Computed values

Crystal	Space group	System	Functional	Calculated electronic band gap [eV]	experiment
hexagonal Ni₆GaSn	P6̄m2	+1.2% biaxial strain in the (0001) plane	DFT (PBEsol)	0.0	-
SrMgGe	F-43m	on the lattice of CaMgGe	GW (G₀W₀@PBE)	1.2	-
rhombohedral aluminium selenide	R3̄c	on the lattice of Al2S3	DFT-LDA	1.5	unstrained Al2Se3 (α): band gap = 3.1 eV
B1 calcium selenide	-	+2.4% uniaxial strain along [111]	GW (G₀W₀@PBE)	3.6	unstrained CaSe (NaCl type, Fm-3m): band gap = 3.85 eV (single crystal, 2 K, indirect, X conduction band to Gamma valence band)
Bi2GaInS6	P-6m2	-	HSE06@PBE	0.9	-
LaAg2In	Fm-3m	+1.5% biaxial strain in the (110) plane	vdW-DF-C09	0.0	-
rhombohedral Zn₄S₂SeTe	R3m	-	DFT (PBEsol)	0.3	-
monoclinic Sn₄S₃Se₅	Cm	-	DFT-LDA	0.4	-
MgSnF4	Pmn21	on the lattice of MgGeF4	HSE06@PBE	4.5	-
rhombohedral BaCaTi₂O₆	R3m	on the lattice of BaSrTi2O6	r2SCAN0	4.8	-
tetragonal Ga₃P₂As	P4̄m2	-	PBE0@PBE	2.7	-
trigonal Sc₂Ge₂Se₅	P3̄m1	-	r2SCAN+rVV10	0.9	-
cubic indium(III) fluoride	Pm3̄m	on the lattice of ScF3	GW (G₀W₀@PBE)	8.1	unstrained InF3 (R-3c): band gap = 8.2 eV
cubic perovskite lead metastannate	-	-	GW (G₀W₀@LDA)	3.0	PbSnO3 (Fd-3m): band gap = 2.8 eV (powder, UV-vis diffuse reflectance)
hexagonal LuInO₃	P6₃/mmc	-	HSE03	3.1	-
Co3NiC2	Pm	-2.4% biaxial strain in the (001) plane	SCAN	0.0	-